| Compound | Symmetry | Method | Calculated E_gap [eV] | observed |
|---|---|---|---|---|
| CdTe | Cm | DFT (LDA) | 0.46 | CdTe (F-43m): band gap = 1.44 eV |
| KYS2 (potassium yttrium sulfide) | P-3m1 | revPBE0 | 4.20 | KYS2 (R-3m): band gap = 4.01 eV (doped, band edge in photoluminescence excitation) |
| ordered W1.5Mo1.5Rh | P-4m2 | DFT (LDA) | 0.00 | - |
| ZnZr2N (zinc zirconium nitride) | R-3m | hybrid DFT (HSE06) | 0.00 | - |